{"compound": "TiOSe", "space_group": "R-3m, #166", "method": "r2SCAN+rVV10", "E_f [eV per atom]": -2.27}
{"compound": "Cm6WO12", "space_group": "R-3, #148", "method": "r2SCAN", "calculated band gap [eV]": 2.06}
{"compound": "Y4Ag4O9", "space_group": "R3m, #160", "method": "r2SCAN", "E_f [eV per atom]": -2.31}
{"compound": "Ni3Fe2O6", "space_group": "C2/m", "method": "r2SCAN", "E_f [eV per atom]": -1.35}
{"compound": "PdSeS", "space_group": "P21", "experiment": "PdSeS (PdS2 type): band gap = 0.65 eV", "method": "evGW0", "calculated band gap [eV]": 1.07}
{"compound": "ZrGeO4 (zirconium orthogermanate)", "space_group": "I4_1/amd, #141", "method": "r2SCAN", "mass density [g/cc]": 5.35, "formation energy with respect to competing phases [meV per atom]": 20, "energy of cohesion [eV per atom]": 6.27}
{"compound": "BaB2O4 (barium metaborate)", "space_group": "P2_12_12_1, #19", "system": "start: r²SCAN", "experiment": "BaB2O4 (β, R3c): band gap = 6.24 eV (single crystal, 298 K, indirect, optical absorption edge)", "method": "GW (G0W0 from r2SCAN)", "calculated band gap [eV]": 8.11}
{"compound": "Cs2AgGdCl6", "space_group": "Fm-3m, #225", "method": "r2SCAN", "modulus of elasticity in shear [GPa]": 10, "E [GPa]": 27}
{"compound": "Ta4NiBe", "space_group": "I422, #97", "method": "r2SCAN", "mass density [g/cc]": 14.54, "formation energy with respect to competing phases [meV per atom]": 21, "energy of cohesion [eV per atom]": 6.91, "density of states at the Fermi energy [per eV per atom]": 0.68}
{"compound": "UVN3", "space_group": "Pnma", "method": "r2SCAN", "max. atomic moment [μB]": 1.08, "magnetisation μ0M [T]": 0.42, "spin polarization ratio at the Fermi energy (absolute value) [%]": 90, "energy advantage of parallel spin alignment over the best alternative arrangement [meV per magnetic atom]": 20}
{"compound": "UO2(OH)2·H2O", "space_group": "C2/c", "experiment": "UO3(H2O)2 (schoepite): formation enthalpy = -1826.1 kJ/mol (298.15 K, recommended weighted average, solution calorimetry)", "method": "r2SCAN+rVV10", "E_f [eV per atom]": -1.92}
{"compound": "CsAs4O6F", "space_group": "P1, #1", "method": "rev-vdW-DF2", "net magnetic moment μ [Bohr magnetons per atom]": 0.00}
{"compound": "Li2Ni3F12", "space_group": "P312", "system": "element: Li", "method": "r2SCAN", "average binding energy of the Li atoms [eV per atom]": 6.95, "V_avg for 100% Li extraction [V]": 6.95, "Li-induced volumetric strain with respect to the empty framework [%]": -1.9, "energy above competing phases after complete Li removal [meV per atom]": 39, "average voltage for full Li extraction [V]": 6.95}
{"compound": "RbPN2", "space_group": "R-3m, #166", "method": "PBE", "calculated band gap [eV]": 1.65}
{"compound": "Sr2ScNbO6", "space_group": "I4/m", "method": "r2SCAN", "average volume per atom [Å³/atom]": 13.1}
{"compound": "B2 zirconium cobalt", "space_group": "Pm-3m, #221", "experiment": "volume = 16.29 Å³/atom (diffraction)", "method": "PBE", "average volume per atom [Å³/atom]": 16.3}
{"compound": "MnNH", "space_group": "P4/nmm, #129", "method": "r2SCAN+rVV10", "formation energy with respect to competing phases [meV per atom]": 84}
{"compound": "KFeO2", "space_group": "I-42d", "experiment": "KFeO2 (Pbca): volume = 15.55 Å³/atom (diffraction)", "method": "HSE06", "average volume per atom [Å³/atom]": 15.9}
{"compound": "ZrMn4As2", "space_group": "P4_2/mnm, #136", "method": "r2SCAN", "mass density [g/cc]": 7.28, "formation energy with respect to competing phases [meV per atom]": 88, "energy of cohesion [eV per atom]": 3.93, "density of states at the Fermi energy [per eV per atom]": 0.71}
{"compound": "MnThF6", "space_group": "Fm-3m, #225", "method": "r2SCAN+U", "remark": "the magnetic order is undecided", "net magnetic moment μ [Bohr magnetons per atom]": 0.62}
{"compound": "Hf5Zn3", "space_group": "P6_3/mcm, #193", "method": "r2SCAN", "net magnetic moment μ [Bohr magnetons per atom]": 0.00}
{"compound": "2H-AuAlO2", "space_group": "P63/mmc", "method": "HSE06", "calculated minimum vertical gap between the valence and conduction bands [eV]": 2.59}
{"compound": "CaF2 (calcium difluoride)", "space_group": "Fm-3m, #225", "experiment": "density = 3.2 g/cm³ (fluorite, colorless), cohesive energy = 370.6 kcal/mol (experimental atomization energy per formula unit)", "method": "r2SCAN", "mass density [g/cc]": 3.22, "energy of cohesion [eV per atom]": 5.53}
{"compound": "CsCaSb", "space_group": "P4/nmm, #129", "method": "r2SCAN+rVV10", "E_f [eV per atom]": -1.03}
{"compound": "Cs3LaBr6", "space_group": "R3", "method": "r2SCAN0", "average volume per atom [Å³/atom]": 48.5}
{"compound": "La2OsI2", "space_group": "R-3m, #166", "method": "PBE", "average volume per atom [Å³/atom]": 38.1}
{"compound": "TiNiSi-type NbOsSi", "method": "r2SCAN", "net magnetic moment μ [Bohr magnetons per atom]": 0.00}
{"compound": "Ba2PrTaO6", "space_group": "C2/m", "method": "HSE06", "remark": "4f levels left out", "calculated band gap [eV]": 5.02}
{"compound": "SrF (strontium monofluoride)", "space_group": "P4/mmm, #123", "method": "PBE", "mass density [g/cc]": 3.85, "formation energy with respect to competing phases [meV per atom]": 1052, "energy of cohesion [eV per atom]": 3.28, "density of states at the Fermi energy [per eV per atom]": 0.71}
{"compound": "Zn2GeSe4", "space_group": "I-42m, #121", "method": "HSE06", "E_f [eV per atom]": -0.62}
{"compound": "PtPaSe4", "space_group": "P2/m, #10", "method": "r2SCAN+rVV10", "average volume per atom [Å³/atom]": 24.6}
{"compound": "NaFe2VS4", "space_group": "Cm, #8", "system": "element: Fe", "method": "r2SCAN+U+V (U and V by linear response)", "maximum atomic moment m_max within r²SCAN+U+V [μB]": 3.37}